PBEsol gives InPO4 [I41/amd] an average electron effective mass of 0.34 m₀.
r2SCAN predicts that WCo3Al2 [P4/mmm] (-1.5% biaxial strain in the (001) plane) has an atomic volume of 11.5 Å³/atom.
PET-MAD-S 1.6 (machine-learned potential) predicts that BaSiN2 [I-42d] has a C11 of 272.2 GPa, a C12 of 70.30 GPa, a C13 of 121.5 GPa, a C33 of 153.2 GPa and a C44 of -1170 GPa.
HSE06 gives YGaN2 [I-42d] a computed electronic band gap of 3.56 eV.
HSE06 predicts that SnO [Pca21] (at 6 GPa) has a computed electronic band gap of 1.73 eV. Experimentally, SnO (P4/nmm) at ambient pressure has a band gap of 0.7 eV (indirect, optical absorption).
PBEsol gives Fr6H2BrCl3 [Cm] (+3% biaxial strain in the (100) plane, other dimensions held) a lowest zone-centre optic mode frequency (negative when imaginary) of 21.44 cm^-1, an average ε∞ of 2.803 and a mean long-wavelength refractive index of 1.674.
BEEF-vdW predicts that ZrMoTiTe6 [R3] has a ΔEf of -0.51 eV per atom.
sX-LDA predicts that 2H-GaP (+1.5% biaxial strain in the (11-20) plane, other dimensions held) has a computed direct gap Eg,dir of 1.722 eV. Experiment gives GaP (P63mc) a band gap of 2.19 eV (nanostructure, film, 10 K, photoluminescence excitation).
r2SCAN gives Sn2Ge3S2Te3 [Cm] (-1% uniaxial strain along [100]) (remark: without LO-TO splitting) a highest-frequency Γ mode without LO–TO splitting of 252 cm^-1.
LDA predicts that Ca2CdZn3Te6 [P3m1] has an atomic volume of 32.3 Å³/atom.
HSE06 gives FrCsAt2 [P4/mmm] (-0.8% biaxial strain in the (001) plane) a computed direct gap Eg,dir of 3.633 eV.
PBEsol gives HfWRuC [P-6m2] (on the lattice of TiWRuC) a room-temperature resistivity of 20.8 μΩ·cm.
r2SCAN predicts that NaAg5Po2F2 [I4/mmm] has a mass density of 8.240 g cm⁻³, a mean NN distance of 2.483 Å, a lattice parameter a of 6.727 Å, a c-axis length of 9.070 Å, an average distance d_avg from Na to the 2 nearest atoms of 2.091 Å and an average distance d_avg from Ag to the 2 nearest atoms of 2.397 Å.
r2SCAN predicts that Nb2Pd [Fmmm] (+1% biaxial strain in the (100) plane) has a longest Nb–neighbour distance in the first coordination sphere of 3.154 Å and an out-of-plane strain normal to (100) of -1.409 %.
r2SCAN predicts that NaCuHgSnSe4 [I-4] (+1.2% biaxial strain in the (110) plane) has a c-axis length of 12.88 Å, a mass density of 5.391 g cm⁻³, a mean NN distance of 2.537 Å, a shortest bond length from Hg to its first coordination sphere of 2.711 Å, a longest Hg–neighbour distance in the first coordination sphere of 2.715 Å and an out-of-plane strain normal to (110) of -1.008 %.
r2SCAN+D3(BJ) gives ordered NbS1.25Se0.75 [Cm] (on the lattice of Mo4S5Se3) a mean NN distance of 2.462 Å and a Nb-site bond length averaged over the 6 nearest neighbours of 2.484 Å.